First-principles data

La6SnSiC2 (space group Fm-3m)
functional: WC
near-Fermi-level density of states (DOS, window half-width ≈ 0.4 eV): 0.577 states/eV per atom

B2SiGe3P2 (space group C2)
functional: MACE-MPA-0 (machine-learned potential)
speed of sound (longitudinal, polycrystalline): 6.532 km/s
speed of sound (shear waves, polycrystal): 3.400 km/s
elastic Debye temperature θD: 446.6 K

Hf2ZnN (space group R-3m)
functional: DFT-HSE06
near-Fermi-level density of states (DOS, window half-width ≈ 0.2 eV): 0.287 states/eV per atom
Fermi velocity averaged over the Fermi surface: 6.107 10⁵ m/s

AlSiP (space group P3m1), under biaxial strain of -1.5% in the (0001) plane
functional: B3LYP
calculated band gap Eg: 2.3 eV

Ba4SeS2Te (space group Pmmm)
functional: BEEF-vdW
calculated band gap Eg: 2.0 eV

CaPdZn (space group Imma)
functional: PET-OMat-S (machine-learned potential)
average volume per atom: 19 Å³/atom

SrMgTi2N4 (space group P4mm)
functional: HLE17
reciprocal of the direction-averaged inverse hole effective mass: 0.521 mₑ

Pt2CuAl (space group Pmmm)
functional: r2SCAN+rVV10
remark: doubtful: it includes the strain energy of another functional's geometry
E_f: -0.7 eV/atom

MgTaAu2 (space group P4/mmm)
functional: SevenNet-l3i5 (machine-learned potential)
E_f: -0.3 eV/atom

Y2PtTe (space group R-3m)
functional: DFT-r2SCAN
intrinsic resistivity at 300 K: 71 uOhm cm

MoNb2TaC4 (space group Pmm2)
functional: DFT-PBEsol
ρ_calc: 9.837 g/cm³
mean NN distance: 2.199 Å
a-axis length: 3.121 Å
lattice constant b: 4.424 Å
c: 6.245 Å
average Mo-site bond length (6 nearest neighbors): 2.202 Å

NiWO4 (space group P2/c)
functional: BLYP+U
remark: not the ground state
calculated band gap Eg: 2.4 eV
observed: band gap = 3.0 eV (monoclinic wolframite, powder, 300 K, optical absorption)

BaMn2Sb2 (space group I4/mmm), +2% uniaxial strain along [100]
functional: DFT-r2SCAN
remark: not the ground state; doubtful; without LO-TO splitting
highest Γ-point phonon frequency: 177 cm^-1

ScSbSe3 (space group P21/m)
functional: HSE06+D3(BJ)
calculated band gap Eg: 1.0 eV

SrPtAl2 (space group R3m)
functional: DFT-PBEsol
remark: doubtful
ρ0λ along c: 16.12 10⁻¹⁶ Ω m²

TeP2O6F2 (space group P-3), +1% biaxial strain in the (0001) plane
functional: r2SCAN+D3(BJ)
average volume per atom: 14 Å³/atom

RhAg3Zn4 (space group P4/mmm)
functional: SevenNet-l3i5 (machine-learned potential)
elastic constant C11: 106.3 GPa
elastic constant C12: 108.4 GPa
elastic constant C13: 104.3 GPa
elastic constant C33: 106.7 GPa
elastic constant C44: 26.30 GPa

InHHfF6 (space group P1)
functional: DFT-HSE06
incompressibility: 5 GPa

Y2CuIn (space group P4/mmm)
functional: BEEF-vdW
remark: doubtful
Fermi velocity averaged over the Fermi surface: 2.803 10⁵ m/s

CdI2-type hafnium diselenide, under biaxial strain of +1.5% in the (0001) plane
functional: rev-vdW-DF2
average volume per atom: 25 Å³/atom

GaAl3P3Sb (space group Amm2)
functional: BEEF-vdW
incompressibility: 70 GPa

MgZn2S3 (space group I-4m2), +0.75% shear strain between [001] and [110]
functional: MACE-MPA-0 (machine-learned potential)
strain energy: 0.134 meV/atom
σ_shear: 0.268 GPa

YTaN2O (space group Ima2)
functional: DFT-PBEsol
ρ_calc: 8.533 g/cm³
mean NN distance: 2.069 Å
a-axis length: 7.764 Å
lattice constant b: 5.584 Å
c: 5.635 Å
average Y-site bond length (5 nearest neighbors): 2.350 Å

Y4ZrTa3As4 (space group C2/m)
functional: LAK
remark: doubtful: it includes the strain energy of another functional's geometry
E_f: -0.9 eV/atom

IF (iodine monofluoride) (space group Cmcm)
functional: HSE06+D3
lowest Γ-point phonon frequency excluding acoustic modes (imaginary reported as negative): 14.94 cm^-1

Nb5Mo3 (space group P4/mmm)
functional: r2SCAN+SOC
near-Fermi-level density of states (DOS, window half-width ≈ 0.2 eV): 0.765 states/eV per atom

PbAt2 (space group P63mc)
functional: DFT (LDA)
remark: without LO-TO splitting
highest Γ-point phonon frequency: 115 cm^-1

Zr2VIn3 (space group R-3m)
functional: PBEsol+DMFT
largest lasting magnetic moment of any d shell in the paramagnetic regime: 1.713 μ_B
max. instantaneous d moment: 2.530 μ_B
quasiparticle mass enhancement 1/Z: 2.548

CaCu3B (space group P-6m2)
functional: DFT-r2SCAN
ρ_calc: 5.639 g/cm³
mean NN distance: 2.315 Å
a-axis length: 5.049 Å
c: 3.221 Å
average Cu-site bond length (2 nearest neighbors): 2.165 Å

MgCu2SiS4 (space group Pmn21), +1.5% (001) biaxial strain, out-of-plane dimension fixed
functional: DFT-PBEsol
ε(0): 9

β-CuCNS (space group R3m)
functional: DFT-HSE06
average volume per atom: 18 Å³/atom
observed: CuCNS (Pbca): volume = 16.53 Å³/atom (diffraction)

ZrAuBr6 (space group P-1)
functional: DFT (LDA)
near-Fermi-level density of states (DOS, window half-width ≈ 0.2 eV): 0.567 states/eV per atom